Compound; Symmetry; System; Functional; Remark; Formation energy [eV per atom]; measured
Mo2SiP; P21/c; 2 + 2 superlattice; AM05; doubtful: it includes the strain energy of another functional's geometry; -0.5; -
AgInSeS; No. 7; m/n superlattice, m = 2, n = 2; MACE-MPA-0 (machine-learned potential); -; -0.4; -
Ni2Pd2Au; No. 59; m/n superlattice, m = 2, n = 2; MACE-MPA-0 (machine-learned potential); -; 0.1; -
Ta5Ru; No. 65; -; PBEsol; -; -0.2; -
TaNi4Zn; No. 216; -; r2SCAN; -; -0.2; -
SrCaO2; No. 164; m/n superlattice, m = 3, n = 3; HSE06; -; -2.9; -
Mo3Cd; No. 223; -; BLYP; doubtful: it includes the strain energy of another functional's geometry; 0.4; -
Cs2LaScCd2S6; No. 12; m/n superlattice, m = 1, n = 1; r2SCAN; -; -1.6; -
In2AsP; No. 129; m/n superlattice, m = 2, n = 2; HSE06; doubtful: it includes the strain energy of another functional's geometry; 0.0; -
HgBiAs; No. 160; -; PBEsol; -; 0.1; -
YGe2; No. 191; -; PBEsol; -; -0.6; -
Nb2Ta2Co6AgIr; No. 160; m/n superlattice, m = 1, n = 1; MACE-MPA-0 (machine-learned potential); -; -0.1; -
SrY2Se2S2; No. 10; m/n superlattice, m = 3, n = 3; HSE06; -; -2.3; -
ZrVPt4Ga2; No. 187; m/n superlattice, m = 1, n = 1; PBEsol; -; -0.7; -
CuAl2-type Mo2B; -; -; PBEsol; -; -0.4; formation enthalpy -25.5 kcal/mol (298 K)
ZrSnGe2O8; No. 65; m/n superlattice, m = 2, n = 2; r2SCAN; -; -2.3; -
InGaBiAs; No. 25; m/n superlattice, m = 1, n = 1; HSE06; doubtful: it includes the strain energy of another functional's geometry; -0.2; -
TaMoC2; No. 187; m/n superlattice, m = 3, n = 3; PBEsol; -; -0.2; -
LaCuZn2Ge; No. 44; -; PBEsol; -; -0.5; -
IrGa; No. 62; -; PET-OMat-S (machine-learned potential); -; -0.3; IrGa (Pm-3m): formation enthalpy -86.6 kJ/mol (298 K, direct synthesis calorimetry)
Y4Zn2MgAl; No. 123; m/n superlattice, m = 1, n = 1; r2SCAN; -; -0.4; -
BeHgSi2As4; No. 82; -; r2SCAN; -; -0.1; -
Cs5KAs2; P-6m2; -; LDA; doubtful: it includes the strain energy of another functional's geometry; -0.5; -
BaMg2Pt; No. 63; -; MACE-MPA-0 (machine-learned potential); -; -0.6; -
AlGaTe2; No. 123; m/n superlattice, m = 1, n = 1; RPA@r2SCAN; -; -0.3; -
Sc2AsS; No. 166; -; HSE06; -; -1.8; -
Mn2CoNiSi2; No. 14; m/n superlattice, m = 2, n = 2; PET-OMat-S (machine-learned potential); -; -0.5; -
Ge4SeSTe2; No. 6; m/n superlattice, m = 2, n = 2; rev-vdW-DF2; -; -0.1; -
Zr4Mn; No. 87; -; PBEsol; -; 0.0; -
Cu3In; No. 221; -; PBEsol; -; 0.0; -
KCuC2; P42/mmc; -; PET-OMat-S (machine-learned potential); -; 0.2; -
MoWAg2CuAl3; P4mm; 1 + 1 superlattice; PBEsol; -; 0.2; -